DFT results

YSc2CuAl3Ge2 in Amm2 / DFT (r2SCAN) / cell length a: 4.026 Å / lattice constant b: 11.86 Å / cell length c: 6.784 Å / volumetric mass density: 4.803 g/cm^3 / average nearest-neighbor distance ⟨d$_{NN}$⟩: 2.632 Å / minimum atomic pair distance r$_{min}$: 2.514 Å
orthorhombic ordered Cd$_{0.6}$Zn$_{0.4}$Se$_{0.2}$Te$_{0.8}$ in Imm2 / hybrid DFT (HSE06) / cell length a: 4.445 Å / lattice constant b: 4.463 Å / cell length c: 31.66 Å / volumetric mass density: 5.591 g/cm^3 / average nearest-neighbor distance ⟨d$_{NN}$⟩: 2.695 Å / minimum atomic pair distance r$_{min}$: 2.557 Å
monoclinic PtHgCl$_6$ in C2/m / HSE06+D3 / cell length a: 6.441 Å / lattice constant b: 10.66 Å / cell length c: 6.360 Å / volumetric mass density: 4.920 g/cm^3 / average nearest-neighbor distance ⟨d$_{NN}$⟩: 2.349 Å / β (conventional cell): 109.9 °
rhombohedral PbRb$_4$Br$_6$ in R-3c / hybrid DFT (HSE06) / cell length a: 13.53 Å / cell length c: 16.68 Å; vs lab value: a = 13.329, c = 16.478 Å (diffraction)
monoclinic ordered Mg$_{0.4}$Hg$_{0.4}$Zn$_{0.2}$S in Cm, substitutional iodine impurity at the sulfur site (next to 2 Hg, 1 Mg and 1 Zn), 1 of 15 replaced / DFT (r2SCAN) / cell length a: 13.49 Å / lattice constant b: 4.060 Å / cell length c: 10.08 Å / average nearest-neighbor distance at the 4-coordinate dopant site: 2.954 Å / relative change in volume per atom: 3.879 %
Sc3Cu4Ge4 in C2/m / DFT (r2SCAN) / cell length a: 7.641 Å / lattice constant b: 13.28 Å / cell length c: 4.006 Å
hexagonal ZnSc$_4$N$_3$ in P6$_3$/mmc, substitutional yttrium impurity at the scandium site (6-fold site), x_Y = 12.5% / DFT (r2SCAN) / cell length a: 3.227 Å / cell length c: 24.91 Å / average nearest-neighbor distance at the 6-coordinate dopant site: 2.395 Å / relative change in volume per atom: 3.393 %
Ti4Ni4GeSi3 in Pm, Sc substituting for Ti (next to 1 Ge, 6 Ni and 4 Si), 12.5% Sc / DFT-PBEsol / cell length a: 6.154 Å / lattice constant b: 3.666 Å / cell length c: 7.011 Å / average nearest-neighbor distance at the 11-coordinate dopant site: 2.743 Å / relative change in volume per atom: 1.510 %
cubic Pt$_3$Ir in Pm-3m, substitutional rhodium impurity at the iridium site, 1 of 8 replaced / DFT (r2SCAN) / cell length a: 3.914 Å / average nearest-neighbor distance at the 12-coordinate dopant site: 2.771 Å / relative change in volume per atom: -0.100 %
Sn2Ge5C in P1 / DFT (r2SCAN) / cell length a: 3.974 Å / lattice constant b: 6.805 Å / cell length c: 6.970 Å / volumetric mass density: 5.720 g/cm^3 / average nearest-neighbor distance ⟨d$_{NN}$⟩: 2.287 Å / mean C–neighbor distance (4 nearest neighbors): 2.163 Å
monoclinic ordered Cd$_{0.6}$Zn$_{0.4}$S$_{0.8}$Te$_{0.2}$ in C2, substitutional gold impurity at the cadmium site (site 1 of 3), 1 of 9 replaced / DFT (r2SCAN) / cell length a: 5.736 Å / lattice constant b: 29.69 Å / cell length c: 3.985 Å / average nearest-neighbor distance at the 4-coordinate dopant site: 2.605 Å / relative change in volume per atom: -1.085 %
orthorhombic Cu$_5$Au$_3$ in Cmmm / DFT (r2SCAN) / cell length a: 7.457 Å / lattice constant b: 7.729 Å / cell length c: 3.846 Å / volumetric mass density: 13.62 g/cm^3 / average nearest-neighbor distance ⟨d$_{NN}$⟩: 2.639 Å / mean Au–neighbor distance (12 nearest neighbors): 2.706 Å
trigonal GeBi$_4$Te$_7$ in P-3m1 / r²SCAN+rVV10 / cell length a: 4.360 Å / cell length c: 24.41 Å; vs lab value: a = 4.36 Å (GeSb4Te7 type, trigonal)
hexagonal Cu$_3$Pd$_2$Ba in P6/mmm, substitutional silver impurity at the palladium site, 1 of 12 replaced / DFT (r2SCAN) / cell length a: 5.421 Å / cell length c: 4.187 Å / average nearest-neighbor distance at the 6-coordinate dopant site: 2.640 Å / relative change in volume per atom: 0.588 %
trigonal MoN (molybdenum mononitride) in P3m1, substitutional cadmium impurity at the molybdenum site, 1 of 18 replaced / DFT (r2SCAN) / cell length a: 2.874 Å / cell length c: 2.859 Å / average nearest-neighbor distance at the 6-coordinate dopant site: 2.328 Å / relative change in volume per atom: 1.512 %
monoclinic Mo$_4$TaS$_{10}$ in Cm / r²SCAN+D3(BJ) / cell length a: 12.22 Å / lattice constant b: 3.213 Å / cell length c: 14.31 Å / volumetric mass density: 5.445 g/cm^3 / average nearest-neighbor distance ⟨d$_{NN}$⟩: 2.403 Å / β (conventional cell): 106.2 °
tetragonal Ni$_3$CoZr$_2$Si$_4$ in P-4m2 / DFT-PBEsol / cell length a: 3.753 Å / cell length c: 9.436 Å
InGa3P2As2 in Pmm2, Pb substituting for In (next to 2 As and 2 P), 1 in 4 / DFT (r2SCAN) / cell length a: 4.019 Å / lattice constant b: 8.043 Å / cell length c: 11.44 Å / average nearest-neighbor distance at the 4-coordinate dopant site: 2.712 Å / relative change in volume per atom: 1.534 %
Pd3CuSe6 in R3, Cl substituting for Se (site 1 of 2), 1 in 24 / DFT (r2SCAN) / cell length a: 6.431 Å / cell length c: 16.80 Å / average nearest-neighbor distance at the 4-coordinate dopant site: 2.583 Å / relative change in volume per atom: 0.024 %
Ba2MgF6 in P-3m1 / hybrid DFT (HSE06) / cell length a: 5.777 Å / cell length c: 4.500 Å
tetragonal GaZnMn$_2$ in P4/mmm / DFT (r2SCAN) / cell length a: 3.856 Å / cell length c: 3.680 Å
trigonal Ag$_2$PdY$_3$ in P-3m1 / DFT (r2SCAN) / cell length a: 5.061 Å / cell length c: 6.214 Å / volumetric mass density: 7.092 g/cm^3 / average nearest-neighbor distance ⟨d$_{NN}$⟩: 3.077 Å / minimum atomic pair distance r$_{min}$: 3.076 Å
triclinic AlAg$_2$AsS$_4$ in P1, substitutional lead impurity at the arsenic site, 1 of 4 replaced / DFT-PBEsol / cell length a: 5.129 Å / lattice constant b: 6.050 Å / cell length c: 6.541 Å / average nearest-neighbor distance at the 4-coordinate dopant site: 2.753 Å / relative change in volume per atom: 3.527 %
Ba2MnTe3 in Pnma, Sb substituting for Te (site 3 of 3), 1 in 24 / DFT (r2SCAN) (remark: not the ground state) / cell length a: 9.797 Å / lattice constant b: 4.787 Å / cell length c: 19.06 Å / mean shortest interatomic distance from the doping site: 2.653 Å / relative change in volume per atom: -0.104 %
scheelite calcium wolframate, substitutional tin impurity at the calcium site, x_Sn = 12.5% / hybrid DFT (HSE06) / cell length a: 5.285 Å / cell length c: 11.47 Å / average nearest-neighbor distance at the 8-coordinate dopant site: 2.543 Å / relative change in volume per atom: 1.406 %
tetragonal Ir$_6$FeMo in P4/mmm, substitutional tungsten impurity at the molybdenum site, 1 of 4 replaced / DFT (r2SCAN) (remark: not the ground state) / cell length a: 3.845 Å / cell length c: 7.664 Å / average nearest-neighbor distance at the 12-coordinate dopant site: 2.712 Å / relative change in volume per atom: 0.095 %
monteponite (cadmium monoxide), substitutional strontium impurity at the cadmium site, 1 of 16 replaced / DFT (r2SCAN) / cell length a: 4.751 Å / average nearest-neighbor distance at the 6-coordinate dopant site: 2.459 Å / relative change in volume per atom: 1.701 %
monoclinic ordered Hf$_{0.75}$Ti$_{0.25}$Se$_2$ in P2/m / r²SCAN+D3(BJ) / cell length a: 8.886 Å / lattice constant b: 3.706 Å / cell length c: 8.909 Å / β (conventional cell): 92.19 °
Ag2GeS3 in Cmc21, Cd substituting for Ag, 25% Cd / DFT (r2SCAN) / cell length a: 11.71 Å / lattice constant b: 6.943 Å / cell length c: 6.760 Å / average nearest-neighbor distance at the 4-coordinate dopant site: 2.555 Å / relative change in volume per atom: 1.641 %
monoclinic In$_2$GeSiO$_7$ in Cm / DFT (r2SCAN) / cell length a: 6.657 Å / lattice constant b: 8.730 Å / cell length c: 4.829 Å
tetragonal Zr$_3$GeO$_8$ in I-42m, substitutional cadmium impurity at the germanium site, 1 of 4 replaced / DFT (r2SCAN) / cell length a: 5.051 Å / cell length c: 10.51 Å / average nearest-neighbor distance at the 4-coordinate dopant site: 2.103 Å / relative change in volume per atom: 1.590 %
pyrochlore Ir$_2$La$_2$O$_7$ / DFT (r2SCAN) / cell length a: 10.49 Å